Simulation summary

| Compound | Space group | System | observed | Theory | Remark | Result |
|---|---|---|---|---|---|---|
| AgAlO2 | Pna21 | [001]–[010] shear strain: +3.6% | unstrained AgAlO2 (3-layer polytype, R-3m): highest zone-centre phonon = 711 cm⁻¹ (powder, Raman) | r²SCAN | without LO-TO splitting | top optical phonon 875 cm-1 |
| BaSrCaF6 | Imm2 | - | - | DD-RSH-CAM | - | theoretical band gap 12.71 eV |
| TiRu2IrAl2 | Cmmm | - | - | BEEF-vdW | - | density of states within about 0.2 eV of the Fermi level 0.368 states/eV per atom |
| ZrCo2As2 | I4/mmm | - | - | HSE | - | density of states within about 0.2 eV of the Fermi level 0.268 states/eV per atom; spin polarisation near the Fermi level -22.55 %; largest spin moment on one atom 0.977 μB |
| GdIr2Ga2 | I4/mmm | uniaxially strained by -2% along [001] | - | MS-B86bl | - | net moment 1.45 μB/atom |
| PdAlTe4 | C2/m | -2.4% biaxial strain in the (001) plane, other dimensions held | - | r2SCAN+SOC | - | density of states within about 0.2 eV of the Fermi level 0.392 states/eV per atom |
| CaCu4P2 | R-3m | biaxially strained by +0.5% in the (0001) plane | - | r²SCAN | - | density of states within about 0.2 eV of the Fermi level 0.177 states/eV per atom; energy relative to the unstrained cell 0.560 meV/atom; mean in-plane stress, positive in tension 1.218 GPa |
| K2MgGeTe4 | I-42m | lattice parameters set to K2MgSnTe4 values | - | r²SCAN | - | theoretical band gap 1.07 eV |